Simulation summary

formula & space group & case & expt. & theory & remark & result \\
\hline
hexagonal LiO & - & +3% biaxial strain in the (11-20) plane & unstrained LiO (P63/mmc): highest zone-centre phonon 790 cm⁻¹ (powder, Raman) & DFT-PBEsol & without LO-TO splitting & maximum zone-center phonon frequency (no LO-TO splitting) 816 cm^-1 \\
SrAlSiH & P3m1 & - & - & DFT-PBEsol & - & C44 44.74 GPa; Poisson's ratio from the Hill-averaged bulk and shear moduli 0.186; isotropic aggregate V_P 5.891 km s⁻¹; polycrystalline transverse sound velocity 3.659 km s⁻¹; θ_D^el 455.2 K \\